Task: estimate the sX-LDA result for Au3K3As2 [R-3m].
Answer: orientationally averaged effective hole mass (harmonic average) 0.574 m_0

Task: estimate the DFT-HSE06 result for Pb substituting for Li in LiMgN [F-43m] (1 in 16) (remark: doubtful).
Answer: computed width of the largest electronic gap close to EF 1.512 eV, total magnetic moment per cell 0.249 μB and largest on-site spin moment 0.031 μB
Experiment gives undoped LiMgN (alloy, Fm-3m) a band gap of 3.2 eV (photoacoustic spectroscopy).

Q: What does DFT-r2SCAN give for the (11-20) surface of BaCuSi [P-6m2] (10.3 Å film)?
A: The nearest-neighbor distance averaged over all atoms is 2.647 Å, the z_max − z_min of the slab's atomic positions is 8.682 Å and the minimum atomic pair distance r_min is 2.271 Å.

Task: estimate the DFT-r2SCAN result for a neutral missing Al atom (next to 1 Al) in Al4Ca5 [C2/m] (36-atom cell).
Answer: max. displacement of host atoms 0.201 Å

Q: What does HSE06+D3(BJ) give for a neutral missing S atom (site 3 of 7) in Sn3ZrS7Te [P3m1] (36-atom cell, from the pure elements) (remark: doubtful: it includes the strain energy of another functional's geometry)?
A: The formation energy E_f is 1.93 eV.

Q: What does DFT-PBEsol give for Mo-site W in Al4Ni2MoTi [Pmm2] (1 in 4)?
A: The density of states N(E) averaged over approximately EF ± 0.4 eV is 0.658 states/eV per atom.

Q: What does DFT-HSE06 give for the Ga2In2IrSr (001) surface [Pmma] (14.5 Å film)?
A: The computed electronic band gap is 0.00 eV.

Q: What does DFT-PBEsol give for Au3SnNb8C4 [Imm2]?
A: The atomic volume is 14.8 Å3/atom.